formula	space group	system	observed	functional	remark	result
V3Se2Te4	P3m1, No. 156	in the Mo3Se2Te4 lattice	-	rev-vdW-DF2	-	near-Fermi-level density of states (DOS, window half-width ≈ 0.2 eV) 0.648 states/eV per atom; spin polarization around the Fermi energy -9.99 %; maximum local spin moment 0.915 μB
Heusler NbCo2Al	-	under uniaxial strain of -1% in the [001] direction	unstrained NbCo2Al (Fm-3m): ordered moment = 0.67 μB (for Co)	DFT-PBEsol	-	near-Fermi-level density of states (DOS, window half-width ≈ 0.2 eV) 0.403 states/eV per atom; average band velocity magnitude at EF 2.856 10⁵ m/s; spin polarization around the Fermi energy 36.36 %; maximum local spin moment 1.026 μB; total energy per atom referenced to zero strain 0.851 meV/atom; stress along the uniaxial loading direction (positive for tension) -2.035 GPa
VSnSe3Te	Cm, No. 8	in the VPtSe3Te lattice	-	r2SCAN+D3(BJ)	-	near-Fermi-level density of states (DOS, window half-width ≈ 0.2 eV) 0.545 states/eV per atom; spin polarization around the Fermi energy 40.06 %; maximum local spin moment 1.703 μB
Ta8In	I4/mmm, No. 139	-	-	r2SCAN+rVV10	-	near-Fermi-level density of states (DOS, window half-width ≈ 0.2 eV) 0.908 states/eV per atom
Hf3In2	R-3m, No. 166	-	-	DFT-HSE06	-	near-Fermi-level density of states (DOS, window half-width ≈ 0.2 eV) 0.623 states/eV per atom
cobalt aluminide (CoAl)	P213, No. 198	-	-	WC	doubtful: the average over energy may be far from the value at the Fermi level itself, and can even change the other way	near-Fermi-level density of states (DOS, window half-width ≈ 0.2 eV) 0.806 states/eV per atom
metallic rhodium (Rh)	Fm-3m, No. 225	under uniaxial strain of +2.4% in the [111] direction	-	N12-SX	-	near-Fermi-level density of states (DOS, window half-width ≈ 0.2 eV) 0.772 states/eV per atom; average band velocity magnitude at EF 9.000 10⁵ m/s
La2NiO4	I4/mmm, No. 139	-	La2NiO4 (phase not stated): ordered moment = 1.68 μB (for Ni, neutron diffraction)	DFT-r2SCAN	-	near-Fermi-level density of states (DOS, window half-width ≈ 0.2 eV) 0.035 states/eV per atom; spin polarization around the Fermi energy 38.32 %; maximum local spin moment 1.658 μB